Calculations on a rutile TiO₂(001) slab (7.4 Å film) with HSE yield a VBM depth below vacuum of 6.65 eV. As measured, it has an ionisation energy of 7.57 eV (single crystal, (001) face, UPS work function plus XPS valence-band edge). With GGA-PBEsol, we obtain for a CrTiN₂(110) slab [P4/mmm] (4.2 Å film) a density of electronic states g(E) within roughly 0.2 eV on either side of the Fermi level of 0.517 states/eV per atom, a near-EF spin polarization of 18.48 % and a largest on-site spin moment of 1.637 Bohr magnetons. Calculations on CuCo [C2/m] with MACE-MPA-0 (machine-learned potential) yield a bulk modulus K of 161 GPa. Calculations on a CuPt(100) slab [C2/m] (6.6 Å film) with LDA yield a calculated electronic band gap of 0.00 eV. Calculations on a nitrogen-for-oxygen substitution (N_O) (site 6 of 8) in ZnMgO₂ [Pm] (12.5% N) with HSE yield a calculated largest energy gap near the Fermi level of 1.328 eV, a calculated electronic gap between occupied and empty levels of 0.000 eV, a total magnetization of the cell of 1 Bohr magnetons and a largest on-site spin moment of 0.616 Bohr magnetons. Experimentally, Mg0.5Zn0.5O (alloy) has a band gap of 4.5 eV (film, metastable solid solution). Calculations on NiPd [Pmmn] with EAM (force field) yield a volume of 13.1 Å³ per atom. With LDA, we obtain for rock-salt ZnO [Fm-3m] a volume of 9.3 Å³ per atom. Experimentally, ZnO (P63mc) has a volume of 11.80 Å³/atom (diffraction). With SCAN, we obtain for a germanium-for-antimony substitution (Ge_Sb) in famatinite-type Cu₃SbSe₄ (1 in 4) a density of electronic states g(E) within roughly 0.4 eV on either side of the Fermi level of 0.387 states/eV per atom. With GGA-PBE, we obtain for GeSiO₄ [P4̄2₁m] a volume of 8.9 Å³ per atom. Calculations on a Na₂PS₃(110) slab [C2/m] (16.7 Å film) with LDA yield a VBM depth below vacuum of 4.82 eV. With GGA-PBEsol, we obtain for Ta₃SbO₈F₄ [Fmmm] a calculated electronic band gap of 2.13 eV. With PBE+D3(BJ), we obtain for P substituting for S (site 3 of 4) in NbW3S8 [P-6m2] (1 in 24) (remark: doubtful) a density of electronic states g(E) within roughly 0.4 eV on either side of the Fermi level of 0.261 states/eV per atom. Calculations on a neutral germanium-on-silicon antisite (Ge_Si) in Sn₂SiGeC₄ [P4̄m2] (32-atom cell, from the pure elements) with MACE-MPA-0 (machine-learned potential) yield a ΔEf of 1.18 eV. Calculations on a neutral titanium-on-zirconium antisite (Ti_Zr) (8-fold site) in TiZr₂HfO₈ [I4̄] (24-atom cell) with GGA-PBEsol yield a mean radial shift ⟨Δr⟩ of the defect's first neighbours (negative if inward) of -0.065 Å and a maximum displacement of a host atom from its unrelaxed position of 0.093 Å. Calculations on AlCrMo [I4mm] with r²SCAN (remark: doubtful) yield a density of electronic states g(E) within roughly 0.2 eV on either side of the Fermi level of 0.814 states/eV per atom and an average electron speed at the Fermi level of 3.103 10⁵ m/s. With GGA-PBE, we obtain for Al₄Ga₃As₇ [Cm] an a of 7.031 Å, a lattice constant b of 4.059 Å and a cell parameter along the c axis of 23.30 Å. With r²SCAN, we obtain for NbTaV₂O₈ [Pmm2] (remark: doubtful: it includes the strain energy of another functional's geometry) a ΔEf of -2.73 eV atom⁻¹. With LDA, we obtain for a neutral missing zinc atom (V_Zn) in ZnCd₂MgO₄ [P3m1] (32-atom cell, from the pure elements) (remark: doubtful: it includes the strain energy of another functional's geometry) a ΔEf of 6.12 eV. With GGA-PBEsol, we obtain for a neutral Ge vacancy (site 2 of 4) in Ge7Si3 [Imm2] (30-atom cell, Si-rich) (remark: doubtful) a ΔEf of 2.55 eV. With r²SCAN+D3(BJ), we obtain for Se [C2] an a of 7.471 Å, a lattice constant b of 4.321 Å, a cell parameter along the c axis of 5.021 Å, a density ρ of 4.855 g/cm3, an avg. NN distance rNN of 2.383 Å and an average distance d_avg from Se to the 2 nearest atoms of 2.384 Å. As measured, Se (grey, P3121) has a density of 4.82 g/cm³ (293 K). Calculations on a hafnium-for-titanium substitution (Hf_Ti) (6-fold site) in Al₂Nb₃Ti₃C₄ [P3̄m1] (16.7% Hf) with GGA-PBEsol yield a density of electronic states g(E) within roughly 0.4 eV on either side of the Fermi level of 0.318 states/eV per atom. With r²SCAN, we obtain for a fluorine-for-nitrogen substitution (F_N) (site 3 of 3) in Zr₆CN₃ [R3] (1 in 9) a density of electronic states g(E) within roughly 0.4 eV on either side of the Fermi level of 0.474 states/eV per atom. Calculations on TaInO₂S₂ [Cmmm] with GGA-PBE yield an a of 6.752 Å, a lattice constant b of 8.894 Å, a cell parameter along the c axis of 3.403 Å, a density ρ of 6.369 g/cm3, an avg. NN distance rNN of 2.176 Å and a minimum distance between any two atoms of 1.996 Å. Calculations on a sheet of AlNbAs2Br2 [Pm] (1 layer) with MS2 (remark: doubtful: it includes the strain energy of another functional's geometry) yield a ΔEf of -0.42 eV atom⁻¹.